formula & space group & case & experiment & theory & result \\
\hline
TiO$_2$(B) & C2/m, monoclinic & - & TiO2 (anatase, I41/amd): smallest direct gap = 3.98 eV (experiment quoted from earlier work) & TM & computed minimum direct band gap 3.031 eV \\
Mg3Pd2CuGa3 & P-62m & - & - & PBEsol & mean atomic volume 16 A^3/atom \\
Sr$_4$Se$_2$BrCl$_3$ & Cm, monoclinic & using the Sr$_4$Te$_2$BrCl$_3$ cell parameters & - & PBEsol & lowest optical-branch frequency at the BZ center (negative for an imaginary mode) 51.40 cm⁻¹; ε$_∞$ (isotropic average) 3.801; mean long-wavelength refractive index 1.950 \\
BaMgGe & Pnma, orthorhombic & - & BaMgGe (anti-PbFCl type, P4/nmm): density = 4.54 g/cm³ (directly measured density) & r2SCAN & lattice constant a 8.223 angstrom; lattice parameter b 4.772 angstrom; D$_{calc}$ 4.560 g cm⁻³; average nearest-neighbor distance ⟨d$_{NN}$⟩ 3.031 angstrom \\